First-principles data

Compound  Space group  System  Method  Remark  ω_max(Γ) [1/cm]  measured
MgSe2  R-3m  +3.6% biaxial strain in the (0001) plane, other dimensions held  PET-OMat-S (machine-learned potential)  without LO-TO splitting  254  -
In4NP3  R3m  -  GFN1-xTB (tight binding)  without LO-TO splitting  414  -
CaCuF6  R-3  +1.6% biaxial strain in the (0001) plane  SevenNet-l3i5 (machine-learned potential)  without LO-TO splitting  478  -
InGa3AlSb5  R3m  -2% biaxial strain in the (0001) plane  GAM  without LO-TO splitting  302  -
BaS3  Aea2  +2.4% uniaxial strain along [010]  r²SCAN  without LO-TO splitting  477  -
InAlP2  I-42d  +3% biaxial strain in the (001) plane  PET-OMat-S (machine-learned potential)  without LO-TO splitting  407  -
MgCd2Hg2Se5  I-4m2  -  r²SCAN  without LO-TO splitting  294  -
Ba2TiSnSe6  Fm-3m  -  PBEsol  without LO-TO splitting  232  -
MoP  P-6m2  +3.6% shear strain between [11-20] and [0001]  PBEsol  without LO-TO splitting  443  unstrained MoP (P-6m2): highest zone-centre phonon = 409 cm⁻¹ (single crystal, Raman at room temperature)
AuAgCl6  R-3  -1.5% biaxial strain in the (0001) plane  LDA  without LO-TO splitting  308  -
Ta2PdSb3  P-4m2  -  r²SCAN  without LO-TO splitting  197  -
NiCuAl2  R3m  -  EAM (force field)  doubtful: it relaxed to a cell whose proportions differ from the given one's by over 8%; without LO-TO splitting  295  -
ordered MoGe0.5Si1.5  Cm  -  PBEsol  without LO-TO splitting  415  -
SrMgZn2Ge2  P-3m1  -1.6% biaxial strain in the (0001) plane  r²SCAN  without LO-TO splitting  244  -
PCl3  P63  at 1 GPa  rVV10  without LO-TO splitting  466  -
β-PtO2  Pnnm  -  PBEsol  without LO-TO splitting  704  PtO2 (α, P-3m1): highest zone-centre phonon = 560 cm⁻¹ (Eg, highest of Raman-active modes only, Raman scattering)
Pb3Si5Ge8  R3m  -  r²SCAN  without LO-TO splitting  387  -
InGaBi2  P3m1  -  r²SCAN  without LO-TO splitting  178  -
Cs2RbTlCl4  I4/mmm  -  LDA  without LO-TO splitting  154  -
Cd2Hg3STe4  Cm  -  N12  without LO-TO splitting  249  -
ZnAc2O4  I4/mmm  -  N12  without LO-TO splitting  616  -
SnGe5S2Te4  Cm  +2% uniaxial strain along [100]  r²SCAN  without LO-TO splitting  231  -
Sr2ZnSi  Amm2  -  HSEsol  without LO-TO splitting  259  -
Lu2BiAsO8  C2  -  r²SCAN  without LO-TO splitting  781  -
Hf4N2AsTe  P-6m2  -  SevenNet-l3i5 (machine-learned potential)  without LO-TO splitting  498  -
Ti3Sn  Pm-3m  +1% uniaxial strain along [111], other dimensions held  r²SCAN  without LO-TO splitting  250  -
NaLaRuH6  F-43m  +6.75% shear strain between [001] and [110]  PBEsol  without LO-TO splitting  1803  -
Sc2SbSe  R3m  -  LDA  without LO-TO splitting  251  -
Cs2InScS4  P-3m1  -  PET-MAD-S 1.6 (machine-learned potential)  without LO-TO splitting  341  -
HfSiC2  P63mc  at 7.5 GPa  PBEsol  without LO-TO splitting  875  -
gamma-MoC  P-6m2  -  HSE06  without LO-TO splitting  627  -
Mg2AgGaSe4  I-42m  -  r²SCAN  without LO-TO splitting  282  -